{"compound": "GeTi2VO8", "space_group": "Cmm2", "method": "PET-OMat-S (machine-learned potential)", "volume [Å³/atom]": 10.4}
{"compound": "CoPtSi2Ge2", "space_group": "R-3m", "method": "PBE", "volume [Å³/atom]": 15.8}
{"compound": "Mn3Fe3Ni4", "space_group": "P4/mmm", "system": "+1.2% [110] uniaxial strain", "method": "PET-OMat-S (machine-learned potential)", "volume [Å³/atom]": 11.2}
{"compound": "W4Ag3", "space_group": "Fmm2", "method": "EAM (force field)", "volume [Å³/atom]": 16.8}
{"compound": "Al3P2Sb", "space_group": "P3m1", "method": "PBE", "volume [Å³/atom]": 23.7}
{"compound": "LiLaW2S8", "space_group": "I-4", "method": "PET-MAD-S 1.6 (machine-learned potential)", "volume [Å³/atom]": 23.8}
{"compound": "Nb2TiWO8", "space_group": "Cm", "method": "PBEsol", "volume [Å³/atom]": 12.4}
{"compound": "hexagonal close-packed Ir", "system": "(11-20) biaxial strain, ε = -3%", "method": "MACE-MPA-0 (machine-learned potential)", "volume [Å³/atom]": 14.0, "measured": "unstrained Ir (Fm-3m): volume 14.15 Å³/atom (diffraction)"}
{"compound": "InNbO4", "space_group": "P-4m2", "method": "PBEsol", "volume [Å³/atom]": 11.2, "measured": "InNbO4 (P2/c): volume 11.96 Å³/atom (diffraction)"}
{"compound": "WMoSe4", "space_group": "Pmmn", "system": "-0.5% [010] uniaxial strain", "method": "MACE-MPA-0+D3(BJ) (machine-learned potential)", "volume [Å³/atom]": 20.5}
{"compound": "shandite Ni3Sn2S2", "method": "vdW-DF2", "volume [Å³/atom]": 19.9, "measured": "volume 16.25 Å³/atom (diffraction)"}
{"compound": "Ti2SiO6", "space_group": "C2", "system": "-3% [001] uniaxial strain", "method": "PBE", "volume [Å³/atom]": 16.5}
{"compound": "hexagonal Rb3Sb", "space_group": "P63/mmc", "system": "(0001) biaxial strain, ε = +2.4%", "method": "PBEsol", "volume [Å³/atom]": 49.6}
{"compound": "GeSnO4", "space_group": "P-421m", "method": "PBE", "volume [Å³/atom]": 11.4}
{"compound": "La2LuAl3O9", "space_group": "Cmmm", "method": "PET-OMat-S+D3(BJ) (machine-learned potential)", "volume [Å³/atom]": 10.5}
{"compound": "W3MoS3Se5", "space_group": "P3m1", "method": "GFN1-xTB (tight binding)", "volume [Å³/atom]": 18.3}